[PBE] tetragonal LiAlCl4 in P-42c (remark: without LO-TO splitting): highest optical phonon frequency at Γ = 488 cm⁻¹ [experimental value: LiAlCl4 (orthorhombic oP12, defect wurtz-stannite type, Pmn21): highest zone-centre phonon = 523 cm⁻¹ (powder, FT-Raman)]
[r2SCAN] Cd3HgSe4 in P3m1 (remark: without LO-TO splitting): highest optical phonon frequency at Γ = 193 cm⁻¹